CaY2Cu6 [P6/mmm], (10-10) surface, 12.5 Å film by r2SCAN → calculated band gap 0.0 eV
Mg2ScTiRh2Pt2 [No. 111] by AM05 → calculated band gap 0.0 eV
cobalt distannide [No. 140] by LDA → calculated band gap 0.0 eV
Rh2Co, thin film exposing the (0001) face, about 13 Å thick ({111} on the underlying cubic axes) by HSE06 → calculated band gap 0.0 eV
In2GaP2As [I-4m2], (100) surface, 6.1 Å film by HSE06 → calculated band gap 0.9 eV
SrCuIn3 (100) surface [No. 107], 6.7 Å film by r2SCAN → calculated band gap 0.0 eV
Ca2Pt2In (100) surface [No. 15], 19.3 Å film by BEEF-vdW → calculated band gap 0.0 eV
InSn3Se4 [No. 123] by BEEF-vdW → calculated band gap 0.0 eV
Ta5Au (100) surface [No. 65], 6.9 Å film by HISS → calculated band gap 0.0 eV
Lu2BiO2 [I4/mmm], (101) surface, 7.2 Å film by HSEsol → calculated band gap 0.0 eV [measured: bulk Lu2BiO2 (ThCr2Si2 type, I4/mmm): band gap 0 eV (a metal, no gap)]
Mo5Ag (100) surface [No. 12], 7.7 Å film by HISS → calculated band gap 0.0 eV
PtTaNbS4Se2 [No. 8] by HSE06+D3(BJ) → calculated band gap 0.0 eV
cubic SrTiO3 [Pm-3m] by HSE06 → calculated band gap 3.3 eV [measured: band gap 3.2 eV (cubic perovskite)]
Ca2PdAu, thin film exposing the (110) face, about 10 Å thick, with Sc for the outermost Ca by HSE12 → calculated band gap 0.0 eV
Gd2CuO4 [I4/mmm] by HSE06 → calculated band gap 0.0 eV [measured: optical gap 1.36 eV]
Ca3SeC3 [No. 187] by r2SCAN → calculated band gap 1.5 eV
CoPt3Se8 [No. 166], freestanding sheet, 2 layers by HSE06 → calculated band gap 0.0 eV
Rh5Ni4 (101) surface [No. 139], 13.2 Å film by PBEsol → calculated band gap 0.0 eV
Hf2Au3 (110) surface [No. 139], 7.3 Å film by HISS → calculated band gap 0.0 eV
LiF2H [No. 166] by HSE06 → calculated band gap 10.6 eV
MgRu2Ge2 [I4/mmm], (100) surface, 6.3 Å film by HSE06 → calculated band gap 0.0 eV
FeCo2Ga [Fm-3m], (110) surface, 6.0 Å film by r2SCAN → calculated band gap 0.0 eV [measured: bulk FeCo2Ga (Fm-3m): band gap 0 eV (metallic, no gap)]
KInGe2O6 (001) surface [No. 15], 8.2 Å film by HISS → calculated band gap 3.1 eV
Hf5Fe4Ga [No. 123] by HSE06 → calculated band gap 0.0 eV